First-principles data

SevenNet-0 (machine-learned potential) run on NiTa₇ (space group Pm3̄, #200) finished: isotropic shear modulus μ (Hill approximation) = 48.15 GPa, VRH-averaged elastic modulus E = 133.9 GPa, single-crystal elastic constant C11 = 282.2 GPa, single-crystal elastic constant C12 = 165.6 GPa, single-crystal elastic constant C44 = 42.37 GPa, ν_VRH = 0.391
MACE-MPA-0 (machine-learned potential) run on Al₂In₃BP₆ (space group P3m1, #156) finished: isotropic shear modulus μ (Hill approximation) = 28.11 GPa, VRH-averaged elastic modulus E = 75.39 GPa, single-crystal elastic constant C11 = 113.2 GPa, single-crystal elastic constant C12 = 65.77 GPa, single-crystal elastic constant C13 = 50.18 GPa, single-crystal elastic constant C33 = 155.7 GPa
PET-OMat-S (machine-learned potential) run on ordered Mg₀.₅Hg₀.₅S₀.₂₅Se₀.₇₅ (space group R3m, #160) finished: isotropic shear modulus μ (Hill approximation) = 15.54 GPa, VRH-averaged elastic modulus E = 41.77 GPa, single-crystal elastic constant C11 = 69.90 GPa, single-crystal elastic constant C12 = 34.20 GPa, single-crystal elastic constant C13 = 29.69 GPa, single-crystal elastic constant C33 = 73.86 GPa
PET-OMat-S (machine-learned potential) run on Pt₂Ru₅Si₂Ge₂ (space group P3m1, #156) finished: isotropic shear modulus μ (Hill approximation) = 27.57 GPa, VRH-averaged elastic modulus E = 78.91 GPa, single-crystal elastic constant C11 = 300.2 GPa, single-crystal elastic constant C12 = 199.0 GPa, single-crystal elastic constant C13 = 141.5 GPa, single-crystal elastic constant C33 = 210.8 GPa
SevenNet-l3i5 (machine-learned potential) run on TaZrK₂O₆ (space group Fm3̄m, #225) finished: isotropic shear modulus μ (Hill approximation) = 72.89 GPa, VRH-averaged elastic modulus E = 189.5 GPa, single-crystal elastic constant C11 = 312.7 GPa, single-crystal elastic constant C12 = 80.16 GPa, single-crystal elastic constant C44 = 52.82 GPa, ν_VRH = 0.300
MACE-MPA-0 (machine-learned potential) run on Ni₃IrTa₃Si₅ (space group R3m, #160) finished: isotropic shear modulus μ (Hill approximation) = 30.41 GPa, VRH-averaged elastic modulus E = 86.10 GPa, single-crystal elastic constant C11 = 203.8 GPa, single-crystal elastic constant C12 = 132.5 GPa, single-crystal elastic constant C13 = 158.6 GPa, single-crystal elastic constant C33 = 250.4 GPa
PET-OMat-S+D3(BJ) (machine-learned potential) run on Ga3Se2S (space group P3m1), at 3 GPa finished: isotropic shear modulus μ (Hill approximation) = 30.14 GPa, VRH-averaged elastic modulus E = 76.17 GPa, single-crystal elastic constant C11 = 120.5 GPa, single-crystal elastic constant C12 = 36.53 GPa, single-crystal elastic constant C13 = 25.21 GPa, single-crystal elastic constant C33 = 80.20 GPa
PET-MAD-S 1.6 (machine-learned potential) run on AuAg₅La₄ (space group Amm2, #38) finished: isotropic shear modulus μ (Hill approximation) = 15.94 GPa, VRH-averaged elastic modulus E = 43.56 GPa, ν_VRH = 0.367, polycrystalline longitudinal elastic wave velocity vl = 3.031 km s⁻¹, polycrystalline shear wave velocity = 1.391 km s⁻¹, Debye temperature from elastic wave velocities = 157.4 K
DFT (r2SCAN) run on Al₂CuCoAg₂Ti₂ (space group P4̄m2, #115) (remark: doubtful) finished: isotropic shear modulus μ (Hill approximation) = 40.34 GPa, VRH-averaged elastic modulus E = 110.2 GPa, single-crystal elastic constant C11 = 236.4 GPa, single-crystal elastic constant C12 = 53.82 GPa, single-crystal elastic constant C13 = 123.2 GPa, single-crystal elastic constant C33 = 161.5 GPa
rigid-ion Morse (force field) run on Sc₂SiO₅ (space group Pnma, #62) finished: isotropic shear modulus μ (Hill approximation) = 65.95 GPa, VRH-averaged elastic modulus E = 172.8 GPa, ν_VRH = 0.310, polycrystalline longitudinal elastic wave velocity vl = 8.612 km s⁻¹, polycrystalline shear wave velocity = 4.520 km s⁻¹, Debye temperature from elastic wave velocities = 644.5 K
PET-OMAD-S (machine-learned potential) run on Al₂Ga₅N₇ (space group Imm2, #44), ordered Imm2 structure with 29% unlike-atom pairs finished: isotropic shear modulus μ (Hill approximation) = 103.5 GPa, VRH-averaged elastic modulus E = 261.4 GPa, ν_VRH = 0.263, HV (empirical estimate) = 15.62 GPa, polycrystalline longitudinal elastic wave velocity vl = 7.768 km s⁻¹, polycrystalline shear wave velocity = 4.402 km s⁻¹
Stillinger-Weber (force field) run on HgSe (space group P6₃mc, #186), lattice fixed to that of HgS finished: isotropic shear modulus μ (Hill approximation) = 18.98 GPa, VRH-averaged elastic modulus E = 52.36 GPa, single-crystal elastic constant C11 = 98.94 GPa, single-crystal elastic constant C12 = 60.82 GPa, single-crystal elastic constant C13 = 57.01 GPa, single-crystal elastic constant C33 = 102.8 GPa [observed: unstrained HgSe (F-43m): shear modulus 14.8 GPa (isotropic average of measured elastic constants)]
PET-OMAD-S (machine-learned potential) run on BiHf₂N (space group R3m, #160) finished: isotropic shear modulus μ (Hill approximation) = 45.01 GPa, VRH-averaged elastic modulus E = 121.3 GPa, single-crystal elastic constant C11 = 183.8 GPa, single-crystal elastic constant C12 = 86.55 GPa, single-crystal elastic constant C13 = 115.5 GPa, single-crystal elastic constant C33 = 196.8 GPa
rev-vdW-DF2 run on rock-salt ZnO (space group Fm-3m) finished: isotropic shear modulus μ (Hill approximation) = 66.44 GPa, VRH-averaged elastic modulus E = 176.8 GPa, ν_VRH = 0.331 [observed: ZnO (P63mc): shear modulus 45.5 GPa (single crystal, 298 K), Young's modulus 123.5 GPa (bulk reference value, conventional grain size); ZnO (wurtzite, P63mc): Poisson's ratio 0.35 (single crystal, average computed from measured stiffnesses)]
PET-MAD-S 1.6 (machine-learned potential) run on YScIn2N4 (space group I-4m2) finished: isotropic shear modulus μ (Hill approximation) = 106.2 GPa, VRH-averaged elastic modulus E = 267.4 GPa, single-crystal elastic constant C11 = 303.6 GPa, single-crystal elastic constant C12 = 107.8 GPa, single-crystal elastic constant C13 = 134.2 GPa, single-crystal elastic constant C33 = 307.6 GPa
PET-MAD-S 1.6 (machine-learned potential) run on CuK₄RbAs₂ (space group R3̄m, #166) finished: isotropic shear modulus μ (Hill approximation) = 8.55 GPa, VRH-averaged elastic modulus E = 22.45 GPa, single-crystal elastic constant C11 = 37.84 GPa, single-crystal elastic constant C12 = 15.20 GPa, single-crystal elastic constant C13 = 5.71 GPa, single-crystal elastic constant C33 = 50.59 GPa